At the r2SCAN meta-GGA level, I substituting for S (site 1 of 2) in Pt2SSe2Te (Cm) (1 in 6) shows a DOS near EF (about ±0.4 eV) of 0.261 states/eV per atom.
At the r2SCAN-L level, a neutral silicon vacancy (V_Si) (next to 4 Mo, 5 Si and 1 W) in TaWMoSi6 (I4mm, No. 107) (36-atom cell) shows a DOS near EF (about ±0.4 eV) of 0.321 states/eV per atom.
At the rVV10+SOC level, La2Ru2Ir2AsP3 (C2) shows a DOS near EF (about ±0.4 eV) of 0.537 states/eV per atom and an E_mix (ref. LaRuIrAs2 and LaRuIrP2, both I-4m2) of -2.043 meV per atom.
At the GGA-PBEsol level, the (110) surface plane of Ca5Mg (P4/mmm, No. 123) (8.4 Å film) shows a DOS near EF (about ±0.2 eV) of 1.243 states/eV per atom.
According to HSE06 hybrid DFT, Pt6Al3In5Si (R3, No. 146) has a DOS near EF (about ±0.4 eV) of 0.186 states/eV per atom and an E_mix (ref. Pt6In8Si and Pt6Al8Si, both R-3) of 63.68 meV per atom.
According to SG4, sulfur replacing nitrogen (S_N) (next to 3 Mo and 3 V) in V3Mo5N8 (P-3m1, No. 164) (1 in 16) has a DOS near EF (about ±0.4 eV) of 0.482 states/eV per atom.
At the HISS level, strontium replacing scandium (Sr_Sc) in AlB2-type ScB2 (P6/mmm, No. 191) (12.5% Sr) shows a DOS near EF (about ±0.4 eV) of 0.205 states/eV per atom.
According to HSEsol, the (101) surface plane of Rb2TeBr6 (I4/m, No. 87) (6.2 Å film) has a calculated bandgap of 3.09 eV. As measured, bulk Rb2TeBr6 (Fm-3m) has an optical gap of 2.07 eV (powder, UV-visible absorption edge).
According to HSE06 hybrid DFT, the (001) surface of Pt2Cu3 (P42/m) (7.6 Å film) has a calculated bandgap of 0.00 eV.
According to GGA-PBEsol, silicon replacing indium (Si_In) in InGa3N2As2 (Cmm2, No. 35) (1 in 4) has a DOS near EF (about ±0.4 eV) of 0.113 states/eV per atom.
According to HISS, a (010) film of PtAg3 (about 8 Å thick ({110} on the underlying cubic axes)) (remark: doubtful) has a DOS near EF (about ±0.2 eV) of 0.164 states/eV per atom.
According to MACE-MPA-0 (machine-learned potential), neutral hafnium on the titanium site (Hf_Ti) (site 1 of 4) in HfTi4NbN6 (P3m1, No. 156) (48-atom cell, from the pure elements) has an E_form of 0.02 eV.